Computed values

We ran DFT-LDA on a neutral Se-on-S antisite in Pb8S3SeTe4 [R-3m] (supercell of 32 atoms) and found that its calculated largest energy gap near the Fermi level is 0.445 eV and its calculated E_LUMO − E_HOMO is 0.445 eV.
We ran DD-r²SCANH on Bi substituting for Ca in KCaCl3 [Cmcm] (1 in 6) (remark: doubtful) and found that its calculated largest energy gap near the Fermi level is 3.917 eV.
When GaAl5P4As2 [P3m1] is calculated with r2SCAN meta-GGA, the calculated largest energy gap near the Fermi level is 1.498 eV and the calculated E_LUMO − E_HOMO is 1.498 eV.
We ran DFT-LDA on I substituting for Se (3-fold site) in Ga5P3Se3 [Pm] (1 in 9) and found that its calculated largest energy gap near the Fermi level is 0.460 eV and its calculated E_LUMO − E_HOMO is 0.000 eV.
We ran HSE06 hybrid DFT on CaInAlS4 [Cmcm] and found that its calculated largest energy gap near the Fermi level is 2.545 eV and its calculated E_LUMO − E_HOMO is 2.545 eV.
We ran HSE06 hybrid DFT on Cd2SeTe [Pmc21] and found that its calculated largest energy gap near the Fermi level is 1.394 eV and its calculated E_LUMO − E_HOMO is 1.394 eV.
We ran r2SCAN meta-GGA on a K substitutional on Cs in CsRbAs3 [Fmmm] (1-in-6 replacement) and found that its calculated largest energy gap near the Fermi level is 0.698 eV and its calculated E_LUMO − E_HOMO is 0.698 eV.
Experimentally, InAs (wurtzite, P63mc) has a band gap of 0.48 eV (nanostructure, 10 K, polarized photocurrent spectroscopy). We ran HSE06 hybrid DFT on wurtzite InAs [P63mc] and found that its calculated largest energy gap near the Fermi level is 0.449 eV and its calculated E_LUMO − E_HOMO is 0.449 eV.
In experiments on SiTe (amorphous), the optical gap is 1.24 eV (mobility edge to mobility edge transition, pump-probe reflectivity). When SiTe [Cmc21] is calculated with HSE06+D3, the calculated largest energy gap near the Fermi level is 1.011 eV and the calculated E_LUMO − E_HOMO is 1.011 eV.
When a neutral O interstitial in Ca2PbI6 [P-31m] (supercell of 27 atoms) is calculated with HSE06+SOC, the calculated largest energy gap near the Fermi level is 2.826 eV and the calculated E_LUMO − E_HOMO is 2.826 eV.
When a Ru substitutional on In in wolframite-type InVO4 (1-in-8 replacement) is calculated with GW (G0W0 from r²SCAN) (remark: doubtful), the calculated largest energy gap near the Fermi level is 1.154 eV.
When a neutral Se vacancy (site 3 of 4) in CdHg4SSe4 [Imm2] (30-atom cell) is calculated with SCAN0, the calculated largest energy gap near the Fermi level is 1.767 eV and the calculated E_LUMO − E_HOMO is 1.767 eV.